Q: What does LDA (VWN) give for a 2D form of beta-zirconium nitride chloride (2L)?
A: The computed smallest direct gap is 2.072 eV.
In the lab, bulk ZrNCl (R-3m) shows a smallest direct gap of 3.4 eV (at an unstated temperature, by optical absorption).

Q: What does DFT (PBEsol) give for a neutral silicon vacancy (next to 3 Ge and 1 Si) in ordered Si<sub>0.5</sub>Ge<sub>0.5</sub> in P-3m1 (in-plane strain: -1.2% biaxial, plane: (0001), cell size: 32 atoms, μ_Si at the Si-rich limit)?
A: The formation energy is 2.15 eV.

Q: What does DFT (PBE) give for Na<sub>2</sub>Ga<sub>2</sub>Se<sub>3</sub> in C2/m?
A: The computed widest gap near the Fermi level is 1.189 eV and the computed gap between filled and empty levels is 1.189 eV.

Task: estimate the r2SCAN meta-GGA result for the (010) surface plane of In<sub>2</sub>GaAsSb<sub>2</sub> in Imm2 (d<sub>slab</sub> = 13.5 Å).
Answer: electron affinity 4.46 eV

Q: What does PET-OMat-S (machine-learned potential) give for GeSi<sub>2</sub>N<sub>4</sub> in P2<sub>1</sub>/m?
A: The formation energy is -0.80 eV per atom.

Q: What does PBE+D3(BJ) give for a neutral niobium vacancy in MoNbS<sub>4</sub> in P-6m2 ((0001)-oriented, in-plane biaxial strain of -1.2%, supercell size 24 atoms)?
A: The density of states within about 0.4 eV of the Fermi level is 0.274 states/eV per atom.

Task: estimate the PBE+D2 result for lithium nitride hydride (Li<sub>4</sub>NH) in I4<sub>1</sub>/a (remark: doubtful: it includes the strain energy of another functional's geometry).
Answer: formation energy -0.60 eV per atom

Q: What does CHGNet 0.3.0+D3(BJ) (machine-learned potential) give for a 2D form of antimony(III) telluride (Sb<sub>2</sub>Te<sub>3</sub>) in R-3m (3L)?
A: The cleavage energy is 0.38 J/m².

Q: What does HSE06@PBE give for the (110) surface plane of zinc-blende gallium(III) phosphide (d<sub>slab</sub> = 9.6 Å)?
A: The computed smallest direct gap is 2.379 eV.
Measurements on bulk GaP (sphalerite, F-43m) find a smallest direct gap of 2.9 eV.

Q: What does revPBE give for the (11-20) surface plane of delafossite copper indium oxide (d<sub>slab</sub> = 5.0 Å)?
A: The electron affinity is 3.87 eV.

Task: estimate the DFT-LDA result for the (11-20) surface plane of SrAgCuSi in R3m (d<sub>slab</sub> = 6.3 Å).
Answer: mean distance to the nearest neighbour 2.518 Å, distance between the film's outermost nuclei 5.279 Å and shortest distance between two atoms 2.256 Å

Q: What does revPBE give for the (100) surface plane of ordered PtGe<sub>0.5</sub>Si<sub>0.5</sub> in Pmn2<sub>1</sub> (d<sub>slab</sub> = 3.6 Å)?
A: The work function is 4.70 eV.

Q: What does r2SCAN meta-GGA give for PdSn4 in Ccce?
A: The volume is 24.2 Å³ per atom.
Experiment gives it a volume of 23.55 Å³/atom (diffraction).

Q: What does DFT (PBE) give for F substituting for O (site 2 of 2) in In3GaO6 in R3 (1 in 24) (remark: doubtful)?
A: The substitution energy is -0.45 eV.

Task: estimate the r2SCAN+D3(BJ) result for SnP in I4mm (remark: doubtful: it includes the strain energy of another functional's geometry).
Answer: formation energy -0.05 eV per atom

Task: estimate the PET-OMat-S (machine-learned potential) result for neutral copper on the aluminum site in AgCuAl<sub>2</sub>O<sub>4</sub> in P-6m2 (32-site supercell, all Δμ = 0 relative to the elemental phases).
Answer: formation energy 6.39 eV

Task: estimate the DFT (PBEsol) result for an aluminum dopant on a tin site (site 2 of 2) in ordered Sn<sub>0.5</sub>Ge<sub>0.25</sub>Si<sub>0.25</sub>O<sub>2</sub> in Pm (12.5% Al-doped) (remark: doubtful).
Answer: net spin moment of the cell 0.001 μB and largest spin moment on one atom 0.000 μB

Task: estimate the DFT-LDA result for a ruthenium dopant on a tantalum site in TaNbO<sub>5</sub> in Pm (at a (001) biaxial strain of +2.4% (ordered structure's axes), site fraction 1/4) (remark: doubtful).
Answer: net spin moment of the cell 0.080 μB and largest spin moment on one atom 0.041 μB

Q: What does PBE0 give for In9Al2GaTe3Se9 in P31m?
A: The computed band gap is 1.90 eV.

Task: estimate the DFT (PBE) result for a neutral C interstitial in Ti3WCN in Imm2 (30-atom cell).
Answer: density of states within about 0.4 eV of the Fermi level 0.509 states/eV per atom

Q: What does DFT (PBE) give for tungsten monoboride (WB) in C2/c?
A: The density of states within about 0.4 eV of the Fermi level is 0.312 states/eV per atom.

Task: estimate the r2SCAN meta-GGA result for the (100) surface plane of ordered Mg<sub>0.2</sub>Cd<sub>0.2</sub>Zn<sub>0.6</sub>Se in Imm2 (d<sub>slab</sub> = 6.1 Å).
Answer: ionization energy 5.85 eV

Q: What does GW (G0W0 from PBE) give for ordered MgSn<sub>0.5</sub>Si<sub>0.5</sub>O<sub>3</sub> in R3?
A: The computed band gap is 5.74 eV.

Task: estimate the DFT (PBE) result for the (11-20) surface plane of niobium subcarbide (Nb<sub>2</sub>C) in P-3m1 (d<sub>slab</sub> = 6.3 Å).
Answer: surface energy 3.06 J/m²